Computed values

GaSeBr in #156 by r²SCAN+rVV10 → effective mass of electrons 0.19 m_0
In4N2S3 in C2/m by r²SCAN+rVV10 → effective mass of electrons 0.13 m_0
alpha-Ga<sub>2</sub>O<sub>3</sub> in #167 by r²SCAN → effective mass of electrons 0.26 m_0 [measured: Ga2O3 (alpha (corundum, rhombohedral), R-3c): electron mass = 0.297 m_e (film, in the basal plane, infrared ellipsometry)]
ZrTe2I2 in C2/m by r²SCAN+rVV10 → effective mass of electrons 0.47 m_0